[DFT-LDA] layered hexagonal scandium nitride: volume per atom = 12.8 Å³/atom [expt.: ScN (Fm-3m): volume 10.94 Å³/atom (diffraction)]
[PET-MAD-S 1.6 (machine-learned potential)] Ti3NiSi4 (titanium nickel silicide) in Pm, +2% biaxial strain in the (001) plane, other dimensions held: strain energy = 11.88 meV/atom, ⟨σ∥⟩ (tension positive) = 6.380 GPa
[DFT-LDA] Al2PSb in R3m, -1% biaxial strain in the (0001) plane (remark: without LO-TO splitting): top zone-centre optical mode = 424 1/cm
[DFT-LDA] Li2VTaO6 (lithium vanadium tantalum oxide) in R3: heat of formation = -2.91 eV/atom
[DFT (r2SCAN)] SnSi7 (tin silicide) in Amm2, +1% biaxial strain in the (001) plane: calculated direct gap Eg,dir = 0.522 eV
[GW (G₀W₀@PBE)] ZnTe (zinc telluride) in F-43m, +1% biaxial strain in the (001) plane: calculated band gap = 1.85 eV [expt.: unstrained ZnTe (F-43m): band gap 2.28 eV (298 K)]
[DFT (PBEsol)] SbFeO3 in R3c (remark: not the ground state): heat of formation = -1.21 eV/atom
[DFT-LDA] SbB2N3 in P3m1: density of electronic states g(E) within roughly 0.4 eV on either side of the Fermi level = 0.104 states/eV per atom
[DFT (PBEsol)] AlGaN2 (aluminum gallium nitride) in P3m1: polycrystalline shear modulus in the Voigt-Reuss-Hill approximation = 112.9 GPa, Hill-averaged Young's modulus = 284.2 GPa, C11 = 363.2 GPa, C12 = 132.6 GPa, C13 = 97.77 GPa
[GW (G₀W₀@PBE)] cubic STO, +0.5% biaxial strain in the (001) plane: calculated direct gap Eg,dir = 3.515 eV [expt.: unstrained SrTiO3 (perovskite, Pm-3m): smallest direct gap 3.75 eV (ellipsometry)]
[SCAN] MgCd2ZnO4 (magnesium cadmium zinc oxide) in Pm: calculated direct gap Eg,dir = 0.877 eV
[PBE+U] TlInCr4O9 in C2/m: largest on-site spin moment = 2.920 μB
[PET-MAD-S 1.6 (machine-learned potential)] SrCaF4 in P4/mmm: volume per atom = 14.8 Å³/atom
[r²SCAN+rVV10] SnMoS4 (tin molybdenum sulfide) in P2/m (remark: doubtful: it includes the strain energy of another functional's geometry): heat of formation = -0.56 eV/atom
[PBE+D3(BJ)] BiSbSe3 in R3m, -0.5% biaxial strain in the (0001) plane: strain energy = 0.373 meV/atom, ⟨σ∥⟩ (tension positive) = -0.441 GPa
[r²SCAN0] perovskite RbMnF3 in Pm-3m, +2% biaxial strain in the (001) plane: calculated band gap = 6.68 eV
[MACE-MPA-0 (machine-learned potential)] SiSn in Pmma, -1% uniaxial strain along [010]: min. optical phonon freq. at Γ (imag. as negative) = 67.97 1/cm
[DFT-LDA] TaNbC2 (tantalum niobium carbide) in P-6, -0.8% biaxial strain in the (0001) plane: density of electronic states g(E) within roughly 0.4 eV on either side of the Fermi level = 0.544 states/eV per atom
[PET-OMat-S+D3(BJ) (machine-learned potential)] GaAl4As5 (gallium aluminum arsenide) in R3m: volume per atom = 22.8 Å³/atom
[MACE-MPA-0 (machine-learned potential)] MgZnGe2O6 in R3: C44 = 48.76 GPa, Poisson's ratio νH in the Hill approximation = 0.302, aggregate compressional wave velocity VP = 6.899 km s⁻¹, aggregate shear-wave velocity VS = 3.676 km s⁻¹, elastic-constant Debye temperature TD = 563.7 K
[DFT (PBE)] Co-Cu-Al compound CoCuAl3 in I4mm, -2% biaxial strain in the (001) plane: density of electronic states g(E) within roughly 0.2 eV on either side of the Fermi level = 0.482 states/eV per atom, ⟨σ∥⟩ (tension positive) = -1.634 GPa
[DFT (PBEsol)] MoAlN2 (molybdenum aluminum nitride) in P4/mmm (remark: doubtful): density of electronic states g(E) within roughly 0.2 eV on either side of the Fermi level = 0.466 states/eV per atom, mean magnitude of the group velocity on the Fermi surface = 5.791 10⁵ m/s
[MACE-MPA-0 (machine-learned potential)] PtPd2NiSi4 (platinum palladium nickel silicide) in Pm, -2% biaxial strain in the (001) plane: volume per atom = 14.0 Å³/atom
[DFT (PBEsol)] PbSn4Te5 (lead tin telluride) in I4/mmm, +3% uniaxial strain along [100]: c = 31.58 Å, D_calc = 6.857 g/cm³, mean NN distance = 3.142 Å, shortest bond length from Sn to its first coordination sphere = 3.126 Å, first-shell Sn bond distance (max.) = 3.183 Å, average lateral strain = -0.903 %
[DFT (PBEsol)] half-Heusler TiPtSn in F-43m, -3% biaxial strain in the (001) plane: volume per atom = 18.9 Å³/atom [expt.: unstrained TiPtSn (F-43m): volume 19.48 Å³/atom (diffraction)]
[r²SCAN+rVV10] Hf2Zr3TiN6 (hafnium zirconium titanium nitride) in P3m1 (remark: doubtful: it includes the strain energy of another functional's geometry): heat of formation = -2.05 eV/atom
[DFT (PBEsol)] BaCd2P2 (barium cadmium phosphide) in P-3m1: B0 = 58 GPa
[DFT-LDA] Na2PtC2 (sodium platinum carbide) in P-3m1: volume per atom = 17.2 Å³/atom
[DFT (PBEsol)] ZnSiPAs in R3m, -1% biaxial strain in the (0001) plane (remark: doubtful: it includes the strain energy of another functional's geometry): strain energy = -3.360 meV/atom
[DFT (r2SCAN)] Sr2HfTiO6 in Pmm2, -1.5% biaxial strain in the (001) plane (remark: doubtful): hole effective mass mh* harmonically averaged over directions = 1.301 m₀
[DFT (PBEsol)] Ta-Co compound TaCo3 in R-3m, at 5 GPa: volumetric change = -1.737 %
[GFN1-xTB (tight binding)] ZrMoS4 (zirconium molybdenum sulfide) in P-6m2, +3% biaxial strain in the (0001) plane (remark: doubtful: it relaxed to a cell whose proportions differ from the given one's by over 8%): calculated band gap = 0.22 eV